Calculated properties

## rhombohedral La1 N2 Th1 in R$\bar{3}$m
r²SCAN results
electric field gradient (EFG) V$_{zz}$ at lanthanum nuclei: -6.57 ×10²¹ V/m²
quadrupole asymmetry parameter for lanthanum: 0.00
unsigned quadrupole coupling constant (QCC) of La: 32.7 MHz
highest zero-field quadrupole resonance frequency of the La nuclei: 7.02 MHz
electric field gradient (EFG) V$_{zz}$ at thorium nuclei: 19.7 ×10²¹ V/m²
quadrupole asymmetry parameter for thorium: 0.00

## C12H14N4O3 in P-1
r2SCAN+rVV10 results
elastic stiffness C45: 1.2 GPa
elastic stiffness C46: 1.1 GPa
elastic stiffness C56: 0.3 GPa

## TaCo9Al2 in P4/mmm
r²SCAN results
DOS at the Fermi level (SOC included): 0.59 per eV per atom
binding energy per atom relative to free atoms (SOC included): 4.87 eV per atom

## monoclinic Ag1 Li1 Se4 Y2 in P2/m
HSE results
calculated direct band gap: 2.64 eV
calculated energy gap including spin-orbit interaction: 2.33 eV

## tetragonal Fe1 Mo1 Ni1 Rh1 in I$\bar{4}$m2
r2SCAN with spin–orbit coupling results
magnetocrystalline anisotropy energy per unit volume: 0.64 MJ/m³
magnetocrystalline anisotropy energy: 0.20 meV per magnetic atom
magnetic anisotropy field H$_{K}$: 2.7 T
magnetic hardness parameter: 1.49
theoretical maximum energy product: 71 kJ/m³
spin magnetization μ₀M: 0.60 T

## tetragonal Au4 Mg1 Sn3 Sr2 in P$\bar{4}$m2
r²SCAN results
mean atoms-in-molecules (AIM) basin volume for Sr: 20.3 Å^3
mean atoms-in-molecules (AIM) basin volume for Mg: 7.5 Å^3
mean atoms-in-molecules (AIM) basin volume for Au: 30.9 Å^3
mean atoms-in-molecules (AIM) basin volume for Sn: 24.8 Å^3

## monoclinic Ba2 Cu2 Se5 U1 in C2/m
r2SCAN+rVV10 results
300 K effective density of valence-band states N$_{V}$: 4.8e+19 cm⁻³
valence-band separation E$_{v1}$ − E$_{v2}$ within the VBM spin channel: 0.22 eV
energy offset to the valence-band maximum of the other spin channel: 0.30 eV

## ZnGa6Sn in P4/mmm, 119Sn Mössbauer spectrum
r²SCAN results
isomer shift at Sn nuclei (CaSnO$_{3}$ or SnO$_{2}$ standard): 2.68 mm/s
Sn Mössbauer ΔE$_{Q}$: -0.33 mm/s
electric field gradient (EFG) V$_{zz}$ at tin nuclei: 4.02 ×10²¹ V/m²
quadrupole asymmetry parameter for tin: 0.00

## BiCrO4 in P2/c
r2SCAN+U+rVV10 results
elastic stiffness C44: 34.2 GPa
elastic stiffness C55: 41.0 GPa
elastic stiffness C66: 46.7 GPa
elastic stiffness C15: 12.2 GPa
elastic stiffness C25: -16.9 GPa
elastic stiffness C35: 27.4 GPa

## Cu3FeS4 in I-42m
r²SCAN results
Curie transition temperature: 554 K
mean-field critical temperature: 663 K
θ$_{CW}$: 663 K
spin wave (SW) bandwidth W$_{SW}$: 144 meV

## tetragonal Li1 Mg1 Pb2 in P4/mmm
r²SCAN results
shortest Li–Pb bond length: 3.12 Å
shortest Mg–Pb bond length: 3.18 Å

## monoclinic Ag3 Al2 Au4 in C2/m
r²SCAN results
L*: 88
CIELAB a*: 0.00
yellowness (b*): 9
CIELAB chroma C*: 9

## trigonal C2 Sc3 Sn2 Ti1 in P3m1
r²SCAN results
plasma energy ħω_p: 4.13 eV
v$_{F}$,rms: 5.17 ×10⁵ m/s
bulk resistivity × electron mean free path: 18.4 ×10⁻¹⁶ Ω m²
min. plasma freq.: 1.15 eV
Drude plasma energy (maximum over directions): 5.00 eV
best-axis ρλ: 12.7 ×10⁻¹⁶ Ω m²

## Ta8Mn in I4/mmm
r²SCAN results
real permittivity ε′ at 633 nm: -4.8
Im(ε) at 633 nm: 15

## trigonal Al1 Ga2 La3 O9 in P$\bar{3}$m1
r2SCAN with spin–orbit coupling results
VB spin splitting: 0.00 meV
linear-in-k valence-band spin-splitting parameter: 0.00 eV Å
CB spin splitting: 0.00 meV
conduction-band spin-splitting coefficient α: 0.00 eV Å

## C14H10N2 in P21/c
r2SCAN+rVV10 results
density of states effective mass for electrons: 8.7 m_e
effective density of states for electrons at T = 300 K: 6.4e+20 cm⁻³
CB1–CB2 separation: 0.00 eV
m$_{h}$*: 6.2 m_e
hole density-of-states effective mass: 10 m_e
300 K effective density of valence-band states N$_{V}$: 8.4e+20 cm⁻³

## tetragonal Ba1 F1 Li1 Nb2 O6 in I$\bar{4}$m2
r²SCAN results
effective hole mass parallel to the ab plane: 1.1 m_e

## monoclinic C$_{6}$H$_{4}$BrClO in P2$_{1}$/c
r2SCAN+rVV10 results
volume per atom: 12.6 Å³/atom
lab value: volume = 13.05 Å³/atom (150 K, diffraction)

## trigonal Cr1 Gd1 Ir1 O6 in P$\bar{3}$1c
HSE results
calculated direct band gap: 1.02 eV

## RbAg2F7 in C2/c
r²SCAN results
energy above the convex hull: 0.0 meV/atom
E$_{coh}$ per atom: 2.88 eV per atom
volumetric mass density: 4.37 g/cm3

## monoclinic K1 Rb3 Te6 Th2 in C2/m
r2SCAN+rVV10 results
mean energy of the filled thorium 5f states measured from the valence band edge: -0.96 eV
number of electrons in occupied 5s states per Te atom: 1.7
mean energy of the filled tellurium 5s states measured from the valence band edge: -9.79 eV
number of electrons in occupied 5p states per Te atom: 4.8
mean energy of the filled tellurium 5p states measured from the valence band edge: -1.38 eV

## tetragonal Ga2 Mn1 Ni1 in P4/mmm
r²SCAN results
real permittivity ε′ at 633 nm: 1.6
Im(ε) at 633 nm: 17

## monoclinic Li2 O6 Pb1 Rh2 in C2/m
r²SCAN results
density of states effective mass for electrons: 0.85 m_e
effective density of states for electrons at T = 300 K: 2e+19 cm⁻³
CB1–CB2 separation: 0.97 eV
m$_{h}$*: 2.7 m_e
hole density-of-states effective mass: 3.5 m_e
300 K effective density of valence-band states N$_{V}$: 1.6e+20 cm⁻³

## rhombohedral Am1 S2 Tl1 in R$\bar{3}$m
HSE results
calculated direct band gap: 2.18 eV